- NbW2MoSe8 (space group P-6m2): GFN1-xTB (tight binding) (remark: doubtful: it relaxed to a cell whose proportions differ from the given one's by over 8%) cell volume per atom 19 A^3/atom
- NbReS2Te2 (space group Pm): DFT-PBEsol electronic DOS in a window of about ±0.4 eV centered on the Fermi energy 0.451 states/eV per atom
- Mg4SSeTe2 (space group R3m): DFT-PBE direction-averaged hole mass mh (harmonic mean) 0.497 mₑ
- ScYN2 (space group P4/mmm), on the lattice of ScInN2: DFT-PBE (remark: doubtful) C44 142.0 GPa, polycrystalline Poisson's ratio ν (Hill average) 0.224, polycrystalline longitudinal elastic wave velocity vl 8.964 km/s, transverse wave speed cT in a polycrystalline solid 5.345 km/s, elastic Debye temperature θD 762.8 K
- Cu2As2S3TeSe2 (space group Cm): PBE+rVV10L (remark: doubtful: it includes the strain energy of another functional's geometry) E_form 0.0 eV atom⁻¹
- SrSnZr2O6 (space group P4/mmm), under 4 GPa pressure: PBE0@PBE theoretical bandgap energy 4.9 eV
- ZrTiNbN3 (space group Imm2), -2.4% biaxial strain in the (001) plane: CHGNet 0.3.0 (machine-learned potential) elastic strain energy 8.854 meV per atom, mean in-plane normal stress in the tension-positive convention -5.723 GPa
- Pb3C2Ge (space group P3m1), at 2 GPa: DFT (LDA) volumetric strain -3.241 %
- FeCo3Ni (space group Cm), -2.25% biaxial strain parallel to (001): DFT-PBEsol cell volume per atom 10 A^3/atom
- CaMnTe2 (space group C2/m): DFT-PBE theoretical bandgap energy 0.6 eV
- CuAlCr4S8 (space group F-43m), -1.5% biaxial strain parallel to (001): PBE0 highest spin magnetic moment among all atomic sites 2.808 μ_B; vs measured: unstrained CuAlCr4S8 (F-43m): ordered moment = 2.2 μB (for Cr, 2 K, powder neutron diffraction)
- ordered Mg0.6Zn0.4S (space group I4/mmm): DFT-PBEsol theoretical min. direct gap 1.290 eV
- gamma-Ge3N4 (space group Fd-3m): revTPSS cell volume per atom 10 A^3/atom
- Cd3HgZnSe5 (space group Cc): DFT-PBEsol (remark: doubtful: the gap is so narrow that the bands may be inverted) CBM effective mass 0.03 mₑ
- wurtzite CdTe (space group P63mc): HSE06@PBE theoretical min. direct gap 1.372 eV; vs measured: CdTe (wurtzite, P63mc): band gap = 1.53 eV (nanostructure, micro-photoluminescence)
- Al2PAs (space group R3m): GFN1-xTB (tight binding) Hill-averaged shear modulus GH 33.57 GPa, isotropic Young's modulus in the Voigt–Reuss–Hill (VRH) scheme 86.61 GPa, C11 122.1 GPa, C12 47.34 GPa, C13 37.98 GPa, C33 127.5 GPa